Computed values

We ran DFT (r2SCAN) on the (010) Cs2Sb surface (space group Pnma) (9.5 Å film) (remark: doubtful: the gap is so narrow that the bands may be crossed or inverted) and found that its calculated direct band gap is 0.085 eV.
We ran hybrid DFT (HSE06) on the (100) Cd4ZnS4Te surface (space group I-4m2) (4.1 Å film) and found that its calculated direct band gap is 2.226 eV.
When the (11-20) K2Pb2AsSb surface (space group P3m1) (4.4 Å film) is calculated with HISS, the calculated direct band gap is 1.227 eV.
When InAl4N5 (space group I-4) is calculated with HISS, the calculated direct band gap is 5.047 eV. When Al0.8In0.2N (alloy, P63mc) is measured, the band gap is 4.24 eV (film, along c, 300 K, spectroscopic ellipsometry).
We ran HSE06@PBE on InGaS2 (space group P63mc) and found that its calculated direct band gap is 1.859 eV.
When the (100) CuHg2BS4 surface (space group I-4) (13.6 Å film) is calculated with hybrid DFT (HSE06), the calculated direct band gap is 1.447 eV.
When a (001) film of YAgS2 (about 12 Å thick (on the ordered crystal's own axes)) is calculated with hybrid DFT (HSE06), the calculated direct band gap is 2.808 eV.
We ran HSEsol on Sc2BiSbTe6 (space group Cm) and found that its calculated direct band gap is 1.283 eV.
We ran hybrid DFT (HSE06) on the (010) La4N2SSe2 surface (space group C2/m) (8.0 Å film) and found that its calculated direct band gap is 1.605 eV.
When the (11-20) BaHfAs2 surface (space group P63/mmc) (4.0 Å film) is calculated with hybrid DFT (HSE06), the calculated direct band gap is 1.566 eV.
We ran HISS+SOC on the (010) Lu2ZrO5 surface (space group Cmcm) (10.9 Å film) and found that its calculated direct band gap is 5.028 eV.
When Ag2GeSiS4 (space group Pmn21) is calculated with DFT (LDA), the calculated direct band gap is 1.780 eV.
We ran DFT (r2SCAN) on the (010) Sr2CeO4 surface (space group Pbam) (15.4 Å film) and found that its calculated direct band gap is 2.623 eV.
We ran hybrid DFT (HSE06) on a two-dimensional crystal of TlNbOBr4 (space group C2) (1 layer) and found that its calculated direct band gap is 2.368 eV.
When the (100) surface of Sn2Si5 (space group C2/m) (16.4 Å film, hydrogen-capped) is calculated with hybrid DFT (HSE06), the calculated direct band gap is 0.882 eV and the surface formation energy with respect to the bulk and H2 molecules is 0.354 J m-2.
We ran TASK on the (001) CdAs2 surface (space group P41212) (10.3 Å film) and found that its calculated direct band gap is 1.972 eV.
When the (100) surface of Ra2TeF2 (space group I4/mmm) (8.9 Å film) is calculated with HSE12s, the calculated direct band gap is 0.838 eV.
When ZnV2O6 (space group Amm2) is calculated with hybrid DFT (HSE06), the calculated direct band gap is 3.324 eV. When ZnV2O6 (C2/m) is measured, the smallest direct gap is 2.6 eV (powder, diffuse reflectance).
We ran HISS on the (100) CdSe surface (space group Pmmn) (8.6 Å film) and found that its calculated direct band gap is 2.583 eV. Experiment gives bulk CdSe (wurtzite, P63mc) a band gap of 1.73 eV.
We ran N12 on HgZn3Se4 (space group P3m1) and found that its calculated direct band gap is 0.281 eV.
We ran hybrid DFT (HSE06) on Na5InS4 (space group P21/m) and found that its calculated direct band gap is 3.091 eV.
When the (11-20) BaIrAlO6 surface (space group P312) (5.1 Å film) is calculated with HSEsol, the calculated direct band gap is 2.154 eV.
We ran hybrid DFT (HSE06) on La2PAs (space group R-3m) (remark: doubtful: the gap is so narrow that the bands may be crossed or inverted) and found that its calculated direct band gap is 0.522 eV.
When Rb2MgCdF6 (space group Fm-3m) is calculated with BLYP+D3(BJ), the calculated direct band gap is 5.216 eV.
We ran MS-PBEl on the (100) KP surface (space group P212121) (12.0 Å film) (remark: doubtful: the gap is so narrow that the bands may be crossed or inverted) and found that its calculated direct band gap is 0.089 eV.
We ran HSEsol on the (100) Cd2Hg2ZnS5 surface (space group I-4m2) (4.0 Å film) and found that its calculated direct band gap is 2.623 eV.
When the (11-20) BaSrZn2Sn2 surface (space group P-3m1) (4.6 Å film) is calculated with hybrid DFT (HSE06), the calculated direct band gap is 0.835 eV.
We ran hybrid DFT (HSE06) on the (110) Tl2TeCl2Br4 surface (space group C2/m) (11.9 Å film) and found that its calculated direct band gap is 3.240 eV.
When Bi5SbS2Te7 (space group Cm) is calculated with HSE06+D3(BJ), the calculated direct band gap is 0.985 eV and the directionally averaged hole effective mass (harmonic mean) is 0.290 m0.
When the (100) surface of FrAuSe (space group Cmcm) (3.6 Å film) is calculated with hybrid DFT (HSE06), the calculated direct band gap is 2.097 eV.
We ran hybrid DFT (HSE06) on Tl2PdClBr3 (space group Amm2) and found that its calculated direct band gap is 2.532 eV.
When the (001) Ba2SnTe3 surface (space group C2/c) (4.5 Å film) is calculated with DFT-PBEsol, the calculated direct band gap is 0.906 eV.